First-principles data

Within Stillinger-Weber (force field), CdZn6Se3Te4 (R3m) is found to have a cell volume per atom of 26.5 Å3/atom.

Within r²SCAN, NaCoFeF6 (P42nm) is found to have a net magnetic moment μ of 0.22 μ_B/atom.

RuPtNi2Si4 (#6) was studied in WC, where its N(E) within ~0.2 eV of E_F equals 0.363 states/eV per atom.

GeSi2 (#164) (-2.4% uniaxial strain along [1-100]) was studied in GFN1-xTB (tight binding), where its softest optical mode frequency at q = 0 (negative if unstable) equals 59.16 1/cm.

GaAlP2 (#160) (on the lattice of GaAlAs2) was studied in PBE, where its stiffness matrix element C33 equals 110.6 GPa, its stiffness matrix element C44 equals 38.93 GPa, its Poisson's ratio (Hill) equals 0.127, its longitudinal sound velocity v_l (polycrystalline) equals 6.003 km s⁻¹, its speed of sound (shear waves, polycrystal) equals 3.924 km s⁻¹ and its Debye temperature from elastic constants equals 445.9 K.

Al4N3P (#6) (+1% biaxial strain in the (001) plane) was studied in PBE, where its cell volume per atom equals 12.9 Å3/atom.

Within PBEsol, a sheet of Mo4SSeTe6 (+1.5% biaxial strain in its plane) is found to have a N(E) within ~0.2 eV of E_F of 0.315 states/eV per atom, a strain-induced change in total energy of 5.018 meV/atom and an average in-plane stress (tensile positive) of 3.032 N/m.

Within PBE, Li8GeO6 (R-3) (+0.8% biaxial strain in the (0001) plane) (remark: doubtful) is found to have a directional harmonic mean hole mass ⟨1/m_h*⟩⁻¹ of 1.364 m_0.

CuAu-I GaAlAs2 (-1% biaxial strain in the (001) plane) was studied in PBEsol+D3, where its electron effective mass m* equals 0.06 m_0.

Within PBEsol, V2InC (P63/mmc) (-1.5% uniaxial strain along [1-100]) is found to have an a of 2.955 Å, a cell parameter along the c axis of 13.50 Å, a theoretical density of 7.375 g/cm³, a mean nearest-neighbour distance of 2.223 Å, a shortest center-to-vertex distance in the V coordination polyhedron of 2.004 Å and a longest V bond length in the first coordination shell of 2.018 Å.

Within LDA, FeO (#119) (at 3 GPa) (remark: doubtful) is found to have a volumetric strain of -2.509 %.

Zn3In2GeO8 (#8) was studied in LDA, where its directional harmonic mean hole mass ⟨1/m_h*⟩⁻¹ equals 2.898 m_0.

Within PBEsol, gamma-TiCu is found to have a N(E) within ~0.2 eV of E_F of 0.602 states/eV per atom, a mean Fermi velocity ⟨v_F⟩ of 3.928 10⁵ m/s and a temperature of fusion (T_fus) of 1208 K. Measurements on it find a melting point of 1258 K.

Within rev-vdW-DF2, NiSBr (Pmmn) is found to have a theoretical density of 4.738 g/cm³, a mean nearest-neighbour distance of 2.294 Å, an a of 3.369 Å, a length of lattice vector b of 4.726 Å, a cell parameter along the c axis of 7.513 Å and a ⟨d_NN⟩ (Ni site, 6-fold coordination) of 2.343 Å.

Si3Ge2C3 (#35) (-1.5% biaxial strain in the (001) plane) was studied in PBE, where its longest C bond length in the first coordination shell equals 2.077 Å and its out-of-plane strain ε_⊥ for the (001) orientation equals 1.072 %.

Within Tersoff (force field), Si5Ge3 (#215) (-1.2% biaxial strain in the (111) plane) is found to have a strain-induced change in total energy of 3.918 meV/atom and a mean in-plane normal stress in the tension-positive convention of -2.534 GPa.